Simulation summary

When C7H7N5O2S [P-1] (at 1.5 GPa) is calculated with r2SCAN+D3(BJ), the calculated direct band gap is 3.867 eV.
When tetragonal strontium hafnate [I4/mcm, tetragonal] (+1.5% uniaxial strain along [110]) is calculated with SCAN+rVV10, the energy relative to the unstrained structure is 2.524 meV per atom and the uniaxial stress (tension positive) is 4.178 GPa.
When Mo₃V [Fm-3m, cubic] is calculated with DFT (r2SCAN) (remark: doubtful: two programs disagree under PBEsol), the index of refraction at 589 nm is 3.790, the extinction coefficient κ (λ = 589 nm) is 3.808 and the extinction coefficient κ (λ = 193 nm) is 3.169.
We ran hybrid DFT (HSE06) on Sn₃In₃Pd₄ [P-1, triclinic] and found that its calculated E_gap is 0.00 eV.
We ran optB86b-vdW on C₁₀H₂CuF₁₂O₄ [P-1, triclinic] and found that its net magnetization is 0.03 μ_B/atom.
We ran HSE06+D3(BJ) on C₁₆H₆Cl₂N₄ [P2₁/c, monoclinic] (at 4 GPa) and found that its effective mass of electrons is 1.62 m_0.
When BiSr₂I [R-3m, rhombohedral] is calculated with SevenNet-0 (machine-learned potential), the mean atomic volume is 40.8 Å³ per atom.
When WRh3 [I4/mmm] is calculated with r2SCAN+rVV10, the mean atomic volume is 14.0 Å³ per atom. In experiments on WRh3 (P63/mmc), the volume is 14.00 Å³/atom (diffraction).
When C₅₁H₃₃Cl₃O₄S₄ [P1, triclinic] (at 2 GPa) is calculated with rVV10, the largest S–ligand distance in the first coordination shell is 1.761 angstrom and the volumetric change is -8.852 %.
When VSn₃N [C2/m, monoclinic] is calculated with PET-OMAD-S (machine-learned potential), the softest optical mode frequency at q = 0 (negative if unstable) is 42.28 cm-1.
When TaRb₃S₄ [I-43m, cubic] is calculated with AM05, the enthalpy of formation is -1.30 eV/atom.
When Zr₃HfSTe₇ [P3m1, trigonal] (-0.8% biaxial strain in the (0001) plane) is calculated with optB88-vdW, the calculated E_gap is 0.00 eV.
When Al₇Lu₃ [Cmmm, orthorhombic] is calculated with DFT (PBEsol), the softest optical mode frequency at q = 0 (negative if unstable) is 34.63 cm-1.
When VIr7 [P-6m2] is calculated with DFT (PBEsol), the DOS within ~0.2 eV of EF is 0.854 states/eV per atom, the GH is 176.7 GPa, the Young's modulus E in the Hill approximation is 457.3 GPa, the c11 is 655.4 GPa, the c12 is 222.5 GPa and the c13 is 218.3 GPa.
We ran DFT (PBEsol) on Cr3Sn [Pm-3n] and found that its DOS within ~0.2 eV of EF is 0.948 states/eV per atom, its GH is 97.33 GPa, its Young's modulus E in the Hill approximation is 254.0 GPa, its c11 is 364.8 GPa, its c12 is 143.3 GPa and its c44 is 89.29 GPa.
When Hg2SnGeP4 [I-4] is calculated with GW (G0W0 from HSE06), the calculated E_gap is 0.64 eV.
We ran rev-vdW-DF2 on VHfSe₃Te [Pm, monoclinic] (spins ferromagnetic) and found that its mean atomic volume is 23.7 Å³ per atom.
When Nb₆TaZr [Amm2, orthorhombic] is calculated with hybrid DFT (HSE06), the mean atomic volume is 18.4 Å³ per atom.
We ran DFT (r2SCAN) on CuSn2 [Fm-3m] (on the lattice of IrSn2) (remark: doubtful) and found that its DOS within ~0.2 eV of EF is 0.431 states/eV per atom and its Fermi-surface average of vF is 11.70 10⁵ m/s.
We ran DFT (PBEsol) on Be3Hg2Zn3S8 [P3m1] and found that its mean atomic volume is 18.6 Å³ per atom.
We ran DFT (r2SCAN) on Mn₄WNb [P-3m1, trigonal] (+1% biaxial strain in the (0001) plane) and found that its energy relative to the unstrained structure is 3.471 meV per atom and its average in-plane stress (tensile positive) is 4.592 GPa.
We ran DFT (r2SCAN) on Mg₃Cr [I4/mmm, tetragonal] and found that its enthalpy of formation is 0.16 eV/atom.
We ran DFT (PBEsol) on WZnCa₂O₆ [Fm-3m, cubic] and found that its incompressibility is 158 GPa.
We ran DFT (r2SCAN) on K2CAs2 [I4/mmm] (remark: doubtful: it relaxed to a cell whose proportions differ from the given one's by over 8%) and found that its strong optical absorption onset E_onset at 10 μm⁻¹ is 1.811 eV, its reflectivity R(λ = 589 nm) is 29.20 %, its index of refraction at 589 nm is 2.738, its extinction coefficient κ (λ = 589 nm) is 1.223, its index of refraction at 193 nm is 1.579 and its extinction coefficient κ (λ = 193 nm) is 0.961.